- rock-salt ScN (Fm-3m), (001) surface, 13.4 Å film: PET-OMat-S (machine-learned potential) surface energy γ 1.16 J m-2
- Hf₂TiSnS₈ (Cm, no. 8), 2D slab, thickness 1 layer: PBE+D3(BJ) directionally averaged hole effective mass (harmonic mean) 0.372 m0
- costibite CoSbS (Pmn2₁, no. 31), (010) surface plane, 9.6 Å thin film: DFT-LDA vacuum work function 4.49 eV
- vacancy-ordered double perovskite Rb2TeCl6 (Fm-3m), (111) surface, 18.3 Å film: DFT (PBEsol) VBM depth below vacuum 6.23 eV
- orthorhombic GeS, 2D slab, thickness 1 layer: HSE03 calculated direct gap Eg,dir 2.260 eV; vs experiment: bulk GeS (Pnma): smallest direct gap = 1.6 eV (single crystal, room-temperature absorption)
- ScTaO₄ (Pc, no. 7), substitutional nitrogen impurity at the oxygen site (NO) (site 1 of 4), 12.5% N doping: r2SCAN meta-GGA (remark: doubtful: two programs disagree under PBEsol) highest spin magnetic moment among all atomic sites 0.546 μB
- akimotoite (MgSiO₃), (101̄1) surface plane, 15.6 Å thin film: DFT-LDA average nearest-neighbor distance 1.777 Å, slab thickness between the outermost nuclei 15.11 Å, closest atom–atom distance 1.615 Å
- Co₂NiSi₆ (Immm, no. 71), (100) surface plane, 3.8 Å thin film: r2SCAN meta-GGA vacuum work function 4.79 eV